DFT results

We ran PBE on HfPbGeSiO8 (P2) and found that its average volume per atom is 11.0 Å³/atom.
We ran PET-OMAD-S+D3(BJ) (machine-learned potential) on monoclinic BeCd₄Se₂Te₃ (#8) (under uniaxial strain of +2% in the [001] direction, other dimensions fixed) and found that its E(ε) − E(0) is 2.268 meV per atom and its σ (uniaxial, tension positive) is 1.296 GPa.
We ran PET-MAD-S 1.6 (machine-learned potential) on tetragonal RbPb₂I₅ (#140) (under biaxial strain of +1.5% in the (110) plane) and found that its E(ε) − E(0) is 1.633 meV per atom and its average in-plane stress (σxx + σyy)/2 (tensile > 0) is 0.412 GPa.
We ran PBE on rock-salt TlI (under biaxial strain of +1% in the (001) plane) and found that its volumetric mass density is 5.978 g/cm3, its mean NN distance is 3.553 Å, its smallest first-neighbour distance of thallium is 3.553 Å, its maximum first-shell bond length around thallium is 3.599 Å and its lattice strain Δd/d0 of the (001) planes is -0.269 %. As measured, unstrained TlI (yellow rhombic, Cmcm) has a density of 7.1 g/cm³.
We ran SevenNet-l3i5+D3(BJ) (machine-learned potential) on cubic CsCdCl₃ and found that its average volume per atom is 29.3 Å³/atom. When it is measured, the volume is 28.12 Å³/atom (diffraction).
We ran r²SCAN on beta-Si₃N₄ (#176) (initial symmetry P63/m) and found that its calculated bandgap is 4.99 eV. In experiments on Si3N4 (amorphous), the band gap is 5.0 eV (298 K).
When monoclinic CdPTe₃ (#12) is calculated with LDA, the calculated bandgap is 0.18 eV.
When trigonal CaMgTe₂ (#156) ((0001) plane strained biaxially by +3.6%, remaining dimensions unchanged) is calculated with PBEsol, the lowest q = 0 optical phonon frequency ν_opt (minus sign if imaginary) is 35.59 cm^-1, the direction-averaged optical dielectric constant is 4.956 and the long-wavelength refractive index n∞ averaged over polarisation directions is 2.226.
When RuNiSnSi (Pmn21) (+2.4% biaxial strain in the (100) plane) is calculated with LDA, the near-Fermi-level density of states (DOS, window half-width ≈ 0.2 eV) is 0.488 states/eV per atom.
We ran PBE on tetragonal AgInCr₂O₈ (#82) (under biaxial strain of -0.8% in the (001) plane) (remark: doubtful) and found that its unit-cell edge length a is 4.920 Å, its c is 11.78 Å, its volumetric mass density is 5.296 g/cm3, its mean NN distance is 1.784 Å, its smallest first-neighbour distance of silver is 2.396 Å and its maximum first-shell bond length around silver is 2.541 Å.
We ran PBE+D3 on stannite Cu2CdSnS4 (I-42m) (+1.2% biaxial strain in the (001) plane) and found that its average volume per atom is 21.5 Å³/atom.
When monoclinic InGaO₃ (#8) (under biaxial strain of -3% in the (100) plane) is calculated with PET-OMAD-S (machine-learned potential), the average volume per atom is 11.9 Å³/atom. In experiments on unstrained InGaO3 (P63/mmc), the volume is 11.42 Å³/atom (diffraction).